[PBE+D3(BJ)] Sb (P6₃/mmc): cell volume per atom = 28.4 Å^3/atom; vs observed: Sb (R-3m): volume = 30.14 Å³/atom (diffraction)
[DFT (r2SCAN)] chalcopyrite BeSnAs₂: cell volume per atom = 22.2 Å^3/atom
[SevenNet-0 (machine-learned potential)] LaTa3O9 (C2/m), -1% uniaxial strain along [010]: cell volume per atom = 14.4 Å^3/atom; vs observed: unstrained LaTa3O9 (Pnma): volume = 12.11 Å³/atom (diffraction)
[DFT (PBEsol)] LaBiFe2O6 (R32), spins alternating (0001) planes: cell volume per atom = 11.8 Å^3/atom
[DFT (PBE)] lead niobium tin oxide Pb₂NbSnO₆ (Pmm2): cell volume per atom = 16.5 Å^3/atom
[DFT (PBE)] SrPtZn intermetallic (Ima2), (001) plane strained biaxially by -1.6%: cell volume per atom = 22.3 Å^3/atom
[DFT (PBEsol)] palladium antimonide PdSb₄ (Ccce): cell volume per atom = 24.9 Å^3/atom
[SevenNet-0 (machine-learned potential)] Mg₄GeSnO₈ (P3m1): cell volume per atom = 12.0 Å^3/atom
[rigid-ion Morse (force field)] LiNbO3-type MnTiO₃, (0001) plane strained biaxially by -2.25%: cell volume per atom = 10.5 Å^3/atom; vs observed: unstrained MnTiO3 (R-3): volume = 10.89 Å³/atom (diffraction)
[r2SCAN+rVV10] body-centered cubic Ta: cell volume per atom = 18.0 Å^3/atom; vs observed: volume = 18.01 Å³/atom (diffraction)
[PET-OMat-S (machine-learned potential)] MgSiO₃ (Pnma): cell volume per atom = 8.4 Å^3/atom; vs observed: volume = 8.12 Å³/atom (diffraction)
[DFT (PBEsol)] cadmium zinc oxide CdZn₃O₄ (I4̄2m): cell volume per atom = 12.8 Å^3/atom